Computed values

Formula & Symmetry & System & Functional & Remark & V/N [A^3/atom] & experimental value \\
\hline
IrMn$_{3}$RhSe$_{8}$ & Cm, monoclinic & 1 GPa & DFT-PBEsol & not the ground state & 19.8 & - \\
AgCu$_{2}$F$_{8}$Sc & I$\bar{4}$, tetragonal & +2.4% equibiaxial strain in (001) & r2SCAN+D3(BJ)-ATM & - & 12.2 & - \\
CuNiPd$_{2}$Sn$_{4}$ & C2/m, monoclinic & uniaxially strained by +2.4% along [001] & DFT-PBEsol & - & 18.7 & - \\
Ga2Al4N3As3 & Cm & -2% uniaxial strain along [010] & DFT-PBEsol & - & 15.8 & - \\
Pt$_{2}$SSe$_{5}$Ti & P3m1, trigonal & +3% equibiaxial strain in (0001) & rev-vdW-DF2 & - & 21.3 & - \\
F$_{2}$H$_{2}$OV$_{2}$ & C2/c, monoclinic & - & r2SCAN+rVV10 & - & 10.7 & - \\
CoGe$_{4}$ & P3$_{1}$21, trigonal & - & DFT-HSE06 & - & 16.0 & - \\
Mo3PtB4 & Pmmm & - & DFT-r2SCAN & - & 10.4 & - \\
AlHgScSe$_{2}$Te$_{2}$ & C2, monoclinic & - & DFT-PBEsol & - & 29.9 & - \\
CdK$_{2}$SiTe$_{4}$ & I$\bar{4}$2m, tetragonal & +3% equibiaxial strain in (110) & DFT-PBEsol & - & 33.2 & - \\
Ba2NiWO6 & Fm-3m & - & DFT-r2SCAN & - & 13.2 & volume = 13.11 Å³/atom (diffraction) \\
GeIn$_{4}$STe$_{6}$ & P$\bar{3}$m1, trigonal & - & r2SCAN+rVV10 & - & 29.5 & - \\
Ti3VO8 & Immm & +1.5% biaxial strain in the (100) plane & DFT-PBEsol & - & 10.4 & - \\
CS2 & Pnma & at 1.5 GPa & r2SCAN+D3(BJ)-ATM & - & 22.7 & - \\
Ge$_{2}$Nb$_{5}$Ru & P$\bar{4}$m2, tetragonal & - & r2SCAN+D3(BJ)-ATM & - & 16.2 & - \\
Co$_{6}$NbNi$_{3}$Ti$_{2}$ & R3m, rhombohedral & +1% equibiaxial strain in (11$\bar{2}$0) & PET-OMat-S (machine-learned potential) & - & 11.9 & - \\